compound; symmetry; system; functional; remark; result; measured
orthorhombic Cd4MgPbSe4Te2; Pmm2; pressure: 3 GPa; DFT-HSE06; -; calculated electronic band gap 1.60 eV; -
cubic Pb2FeBiO6; Fm-3m; -; MS-B86bl; -; "average DOS within approximately ±0.2 eV of the Fermi level 0.119 states/eV per atom; degree of spin polarisation around EF -73.67 %; highest spin moment of any atom 2.549 μ_B"; -
indium(II) selenide (InSe); -; free-standing 2D crystal, ε = +1.6% along the shortest lattice translation, zero transverse strain; vdW-DF-C09; -; conduction-band effective mass 0.18 m_e; -
W3CrO12; Cm; at 5 GPa; DFT-r2SCAN; doubtful; conduction-band effective mass 1.63 m_e; -
rhombohedral CeIr3; R-3m; uniaxial [11-20] strain of -1.6%; DFT-r2SCAN; doubtful: the cells may differ in a second way, such as a distortion that only some of them made, so their differences needn't come from the stated change; "c 26.49 Å; nearest-neighbor distance averaged over all atoms 2.706 Å; minimum first-shell coordination distance d_min of Ir 2.588 Å; distance from iridium to the furthest atom in its first coordination sphere 3.577 Å"; unstrained CeIr3 (rhombohedral PuNi3 type, R-3m): a = 5.295, c = 26.219 Å (hexagonal setting, diffraction)
orthorhombic BaCaTi2O6; Amm2; +3% biaxial strain parallel to (010); MACE-MPA-0 (machine-learned potential); -; volume 13.3 Å³/atom; -
orthorhombic BeHg2SSe2; Cmc21; -; DFT-r2SCAN; -; "G_VRH 23.20 GPa; Hill Young's modulus EH 61.88 GPa; Poisson's ratio (Voigt–Reuss–Hill average) 0.334; aggregate compressional wave velocity VP 3.620 km/s; aggregate shear-wave velocity VS 1.809 km/s"; -
rhombohedral Cd3S2Se; R3m; -; r2SCAN+SOC; -; harmonic average of the effective mass of holes over crystal directions 0.337 m_e; -
Ag3Pd5; Imm2; -; DFT (LDA); -; average DOS within approximately ±0.2 eV of the Fermi level 0.887 states/eV per atom; -
orthorhombic CdHg4STe4; Imm2; -; optPBE-vdW; -; volume 35.1 Å³/atom; -
infinite-layer SrCuO2; P4/mmm; uniaxial [001] strain of +0.75%; DFT-PBEsol; -; "average DOS within approximately ±0.2 eV of the Fermi level 0.179 states/eV per atom; average vF 6.729 10⁵ m/s; elastic strain energy 0.278 meV per atom; σ (uniaxial, tension positive) 1.199 GPa"; -
rhombohedral CdPbSSe; R3m; -; DFT-PBEsol; -; conduction-band effective mass 0.21 m_e; -
tetragonal UMn2Sn2; I4/mmm; -; DFT-PBEsol; not the ground state; volume 19.6 Å³/atom; -
KGaTe2; Cccm; -; TASK; -; conduction-band effective mass 0.92 m_e; -
monoclinic TeBr3; Cm; -; GLLB-SC; doubtful; conduction-band effective mass 2.56 m_e; -
HfNbO4; I-4m2; -; DFT (LDA); -; average DOS within approximately ±0.2 eV of the Fermi level 0.840 states/eV per atom; -
monoclinic Cd2Al2SiGeO8F2; C2; -; HSE06+BSE; -; refractive index n at 589 nm with electron-hole interaction 1.873; -
orthorhombic La4GeSi3; Pmm2; -0.75% biaxial strain parallel to (001); PET-MAD-S 1.6 (machine-learned potential); -; "elastic strain energy 1.148 meV per atom; direction-averaged in-plane stress σip (positive for tension) -0.955 GPa"; -
monoclinic PdGeS2Se; C2/m; -; DFT (LDA); -; harmonic average of the effective mass of holes over crystal directions 1.144 m_e; -
orthorhombic GeSiC; Ima2; pressure: 4.5 GPa; DFT-r2SCAN; -; "a 2.563 Å; unit-cell parameter b 5.209 Å; c 11.79 Å; ρ_calc 4.755 g cm⁻³; nearest-neighbor distance averaged over all atoms 1.850 Å; minimum first-shell coordination distance d_min of Ge 2.120 Å"; -
monoclinic TiMn2S6; C2/m; -; r2SCAN-L; doubtful: it includes the strain energy of another functional's geometry; E_f -0.99 eV atom⁻¹; -
orthorhombic Th4N2Sb2SO; C222; -; v2-sregTM; -; calculated electronic band gap 0.37 eV; -
Mg2TiO4; Imma; -0.8% biaxial strain in the (010) plane; DFT-PBEsol; doubtful; harmonic average of the effective mass of holes over crystal directions 2.105 m_e; -
tetragonal Ta2VPd12; I4/m; -; DFT-r2SCAN; -; E_f -0.34 eV atom⁻¹; -
FeAu5Ag2; I4/mmm; -; DFT-PBEsol; -; "G_VRH 32.82 GPa; Hill Young's modulus EH 92.07 GPa; second-order elastic constant C11 182.2 GPa; second-order elastic constant C12 144.3 GPa; second-order elastic constant C13 143.9 GPa; second-order elastic constant C33 187.4 GPa"; -
triclinic C20H20F6O4PS12; P-1; pressure: 1.5 GPa; r2SCAN+D3(BJ); -; average DOS within approximately ±0.4 eV of the Fermi level 0.062 states/eV per atom; -
rhombohedral LaY2B6; R-3m; +1% biaxial strain parallel to (0001); HSEsol; -; average DOS within approximately ±0.2 eV of the Fermi level 0.323 states/eV per atom; -
purple plague (gold dialuminide); -; uniaxial [110] strain of +1%; MACE-MPA-0 (machine-learned potential); -; volume 18.6 Å³/atom; unstrained AuAl2 (Fm-3m): volume = 18.00 Å³/atom (diffraction)
tetragonal ScMn2Ga4; I4/mmm; -; DFT-HSE06; doubtful; "G_VRH 43.48 GPa; Hill Young's modulus EH 108.0 GPa; second-order elastic constant C11 144.2 GPa; second-order elastic constant C12 67.20 GPa; second-order elastic constant C13 26.38 GPa; second-order elastic constant C33 113.3 GPa"; -
monoclinic Cd5BeS3Te3; Cm; -2.4% biaxial strain parallel to (001); DFT-HSE06; -; calculated lowest direct band-gap energy E_dir 1.598 eV; -
triclinic C3H5N9; P-1; -; HSE06+D3; -; calculated lowest direct band-gap energy E_dir 4.793 eV; -
monoclinic AsBi; C2/m; -; SevenNet-0 (machine-learned potential); -; volume 28.7 Å³/atom; -